With r2SCAN, we obtain for cubic FeIr3 in Pm-3m a density of states within about 0.2 eV of the Fermi level of 0.847 states/eV per atom, a mean Fermi velocity of 4.206 10⁵ m/s, a spin polarisation near the Fermi level of 23.50 %, a shear modulus (Hill average) of 155.8 GPa, a Young's modulus (Hill average) of 400.7 GPa and an elastic constant C11 of 443.5 GPa.
Calculations on trigonal AgPtB in P-3m1 (uniaxial strain ∥ [11-20]: -3%) with r2SCAN yield an energy relative to the unstrained cell of 1.930 meV/atom and a uniaxial stress, positive in tension of -1.602 GPa.
With r2SCAN, we obtain for tetragonal ordered Tl2Se2.5Te0.5 in I4/m (at 0.5 GPa) a change in volume of -1.296 %.
With r²SCAN+rVV10, we obtain for triclinic C26H8Br2F14N2O4 in P-1 (at 2 GPa) (remark: doubtful) a hole mass (harmonic mean over directions) of 4.832 m_e.
Calculations on CaSnCd2O4 in P1 with MACE-MPA-0+D3(BJ) (machine-learned potential) yield a highest zone-centre vibration of the computed cell of 560.8 cm⁻¹.
Calculations on tetragonal Mo3Pt12Al in P4/mmm with HSE06 yield a density of states within about 0.4 eV of the Fermi level of 0.481 states/eV per atom, a spin polarisation near the Fermi level of 54.78 % and a largest spin moment on one atom of 1.913 μB.
With PBEsol, we obtain for tetragonal InPb2 in I4/mmm a bulk modulus of 45 GPa.
Calculations on cubic Rb3RuH6 in Fm-3m (at 3 GPa) with HSE06 yield a theoretical band gap of 1.4 eV.
With PBEsol, we obtain for YbScRh2Te2 in P-4m2 (-0.5% biaxial strain in the (001) plane) a volume of 21 Å³/atom.
Calculations on trigonal ordered SnTe0.25S1.75 in P3m1 (-1.5% isotropic strain within the (0001) plane) with rVV10 yield a hole mass (harmonic mean over directions) of 0.468 m_e, an energy relative to the unstrained cell of 4.242 meV/atom and a mean in-plane stress, positive in tension of -1.855 GPa.
With r²SCAN+D3(BJ), we obtain for monoclinic C12H16CdN2O8 in C2/m an electron effective mass of 2.25 m_e.
With PET-OMat-S (machine-learned potential), we obtain for tetragonal ZrVCu2Pb4 in P4mm a volume of 22 Å³/atom.
With PBEsol, we obtain for CaCu5-type LaCo5 a density of 8.727 g/cm³, a mean distance to the nearest neighbour of 2.493 Å, a lattice constant a of 4.929 Å, a lattice constant c of 3.922 Å and a mean distance from the La site to its 18 nearest neighbours of 3.048 Å. When it is measured, the density is 7.983 g/cm³ (CaCu5 type, X-ray density) and a = 5.109, c = 3.967 Å (293 K, time-of-flight neutron powder diffraction).
With MACE-MPA-0 (machine-learned potential), we obtain for orthorhombic MnPd5 in Amm2 (uniaxial strain ∥ [100]: +1.5%) an energy relative to the unstrained cell of 2.103 meV/atom and a uniaxial stress, positive in tension of 2.891 GPa.
With rVV10, we obtain for triclinic C20H16Br4FeS8Se8 in P-1 (uniaxial strain ∥ [010]: +0.5%) a theoretical band gap of 0.0 eV.
Calculations on triclinic C8H10ClN3O in P-1 (at 1 GPa) with DD-RSH-CAM yield a theoretical band gap of 5.1 eV.
Calculations on tetragonal SrAuP in I-4m2 with PET-OMat-S (machine-learned potential) yield a shear modulus (Hill average) of 28.81 GPa, a Young's modulus (Hill average) of 74.82 GPa, an elastic constant C11 of 105.9 GPa, an elastic constant C12 of 38.48 GPa, an elastic constant C13 of 40.14 GPa and an elastic constant C33 of 108.1 GPa.
With r2SCAN, we obtain for rhombohedral MgSn3S2Se2 in R-3m a formation energy of -0.7 eV/atom.
Calculations on rhombohedral InGaZnO4 (IGZO) in R3m (+1.5% isotropic strain within the (11-20) plane) with GAM yield a hole mass (harmonic mean over directions) of 1.174 m_e, an energy relative to the unstrained cell of 3.180 meV/atom and a mean in-plane stress, positive in tension of 3.520 GPa.
With GW (G0W0 from HSE06), we obtain for monoclinic Ba4GeTeIBr in P2/m (remark: doubtful: the k-mesh, or the interpolation on it, may be too coarse) a theoretical band gap of 0.2 eV.
With PBEsol+SOC, we obtain for cubic USi3 (uranium trisilicide) in Pm-3m a density of states within about 0.2 eV of the Fermi level of 0.893 states/eV per atom.
With r²SCAN+D3(BJ), we obtain for C12H12Br2Cl2AuN2 in P-1 a density of states within about 0.4 eV of the Fermi level of 0.091 states/eV per atom.
Calculations on Y3Pd2Ga7 in R-3m with PBEsol yield a density of states within about 0.4 eV of the Fermi level of 0.439 states/eV per atom.
Calculations on monoclinic PbGe3SSe3 in Cm (uniaxial strain ∥ [010]: -0.75%) with vdW-DF2 yield a theoretical smallest direct gap of 1.019 eV.
With LDA, we obtain for cubic VReFe4 in F-43m (+2% isotropic strain within the (001) plane) a volume of 11 Å³/atom.
Calculations on zinc blende ZnS with r2SCAN yield a formation energy of -1.0 eV/atom. As measured, it has a formation enthalpy of -203 kJ/mol (zinc blende, 298 K).
Calculations on orthorhombic C4H6O2 in Fdd2 with MACE-MPA-0+D3(BJ) (machine-learned potential) (remark: doubtful: it relaxed to a cell whose proportions differ from the given one's by over 8%) yield a volume of 10 Å³/atom.
Calculations on rhombohedral Ga7P5Sb2 in R3m (+0.75% isotropic strain within the (10-10) plane) with SevenNet-l3i5 (machine-learned potential) yield an energy relative to the unstrained cell of 0.921 meV/atom and a mean in-plane stress, positive in tension of 0.851 GPa.
Calculations on Cd4Mn6TeS3Se6 in Pm (spins ferromagnetic) with r2SCAN yield a lattice constant a of 7.316 Å, a lattice constant b of 4.228 Å, a lattice constant c of 17.31 Å, a density of 4.626 g/cm³, a mean distance to the nearest neighbour of 2.525 Å and a β of the conventional cell of 97.96 °.
Calculations on orthorhombic IF5 (iodine pentafluoride) in Cmc2_1 with HSE06+D3 yield a lattice constant a of 6.658 Å, a lattice constant b of 7.162 Å, a lattice constant c of 8.552 Å, a density of 3.614 g/cm³, a mean distance to the nearest neighbour of 1.863 Å and a shortest distance from I to its first shell of neighbours of 1.816 Å. Experiment gives IF5 (C2/c) a density of 3.75 g/cm³ (273 K).
Calculations on Cs2Rb2HgSb2 in R-3m with PBEsol yield an electron effective mass of 0.27 m_e.
With PBEsol, we obtain for monoclinic AgYS2O8 in C2/m a median energy of the optical transitions of 10.32 eV.